DFT results

CsLu2Zr2N5 [R-3m]
functional: r²SCAN
ρ: 8.31 g/cm^3
formation energy with respect to competing phases: -2 meV per atom
cohesive energy E$_c$: 6.16 eV atom⁻¹

Li$_3$Tl$_3$Cu$_2$In$_2$S$_{10}$ [No. 5]
functional: HSE
calculated minimum direct energy gap: 1.23 eV
calculated band gap with SOC: 1.24 eV

dysprosium oxide [No. 60]
functional: r²SCAN
shear modulus: 73 GPa
Young's modulus of elasticity: 190 GPa
experiment: Dy2O3 (Ia-3): Young's modulus 170.5 GPa (ceramic, pore-free); Dy2O3 (Mn2O3 type, Ia-3): shear modulus 64.4 GPa (polycrystal, 298 K, resonance)

Cu$_4$TiTe$_4$ [No. 215]
functional: r²SCAN+rVV10
formation energy from the elements: -0.32 eV atom⁻¹

Ag$_2$PbMgS$_4$ [No. 82]
functional: r²SCAN+rVV10
shear modulus: 12 GPa
Young's modulus of elasticity: 34 GPa

Mg$_3$Co$_2$Ge [No. 227]
functional: r²SCAN
formation energy from the elements: -0.10 eV atom⁻¹

CeThO$_4$ [No. 164]
functional: r²SCAN+rVV10
average volume per atom: 13.9 Å3/atom

Pd$_3$Al$_4$Ge [No. 160]
functional: r²SCAN
ρ: 6.32 g/cm^3
formation energy with respect to competing phases: 81 meV per atom
cohesive energy E$_c$: 4.47 eV atom⁻¹
N(E$_F$): 0.25 per eV per atom

zinc bromide [No. 166]
functional: r²SCAN+rVV10
bulk modulus: 26 GPa

samarium dititanate [No. 4]
functional: r²SCAN
remark: 4f moments left out
magnetization M: 0.00 μB per atom

LuMg$_2$Rh$_2$ [No. 139]
functional: r²SCAN
magnetization M: 0.00 μB per atom

Ni$_6$V$_2$O$_9$ [No. 162], (2$\bar{1}$$\bar{1}$2)-oriented surface
functional: r²SCAN
ionisation energy: 3.73 eV

Rb$_3$LiMgCl$_6$ [No. 167]
functional: r²SCAN+rVV10
magnetization M: 0.00 μB per atom

Mg7MnO8 [Fm-3m], ion: Mg, by: vacancy, directions: 1
functional: a learned potential (on structures that it relaxed and DFT didn't)
Mg vacancy migration barrier along the lowest-energy path (machine-learning potential): 1.87 eV

Ca$_2$MgPd$_{13}$Si$_2$ [No. 99], (100)-oriented surface
functional: r²SCAN
γ$_{surf}$: 1.51 J m⁻²

FeGeSi$_{30}$ [No. 1]
functional: r²SCAN
bulk modulus: 96 GPa

Ba$_2$HoGaSe$_5$ [No. 2]
functional: HSE
remark: 4f moments left out
magnetization M: 0.00 μB per atom

BiInTeO$_6$ [No. 163]
functional: r²SCAN
shear modulus: 62 GPa
Young's modulus of elasticity: 162 GPa

Ti3B5O [P-3m1]
functional: r²SCAN
remark: the magnetic order is undecided
magnetization M: 0.02 μB per atom

TiTaVCo$_3$Sn$_2$Bi [No. 8], (310)-oriented surface, ISPIN = 1
functional: r²SCAN
remark: may be polar
γ$_{surf}$: 2.13 J m⁻²

Li$_4$Cd$_2$As$_2$S [No. 164]
functional: HSE
calculated minimum direct energy gap: 1.62 eV
calculated band gap with SOC: 1.52 eV

GdSb$_{17}$As$_6$S$_{36}$ [No. 1]
functional: r²SCAN+rVV10
ρ: 4.36 g/cm^3
formation energy with respect to competing phases: 18 meV per atom
cohesive energy E$_c$: 3.37 eV atom⁻¹

bismuth disulfide [No. 12]
functional: vdW-DF-cx
sliding barrier ΔE$_{slide}$: 6.73 meV/Å²

NaLaBiSb$_3$O$_{11}$ [No. 195]
functional: HSE
calculated band gap: 2.94 eV

Na$_3$SrTaO$_5$ [No. 2]
functional: a fit to the RPA's screening (on r²SCAN's bands)
screening wave vector: 1.34 Å⁻¹

KY3S5 [Cmcm]
functional: HSE
calculated band gap: 1.83 eV

Hf$_2$N$_2$S [No. 164]
functional: r²SCAN+rVV10
formation energy from the elements: -2.04 eV atom⁻¹

PbCdTeO$_6$ [No. 5]
functional: r²SCAN
bulk modulus: 126 GPa

scandium oxyfluoride [No. 166]
functional: r²SCAN+rVV10
average volume per atom: 10.7 Å3/atom
experiment: ScOF (P21/c): volume 11.46 Å³/atom (diffraction)

Li$_3$LaN$_2$ [No. 206], ion: Li, by: vacancy, directions: 3
functional: a search for hops corrected in HSE06 (with a learned potential, which alone relaxed some or all structures)
E$_m$(V_Li) for 3D percolation (HSE06): 0.05 eV

strontium peroxide [No. 152]
functional: r²SCAN
formation energy from the elements: -2.02 eV atom⁻¹
experiment: SrO2 (tetragonal, I4/mmm): formation enthalpy -633.5 kJ/mol (298 K)

boron oxide [No. 174]
functional: r²SCANh
formation energy from the elements: -2.52 eV atom⁻¹
experiment: B2O3 (phase not stated): formation enthalpy -1263.6 kJ/mol, or -2.6193 eV/atom (298 K)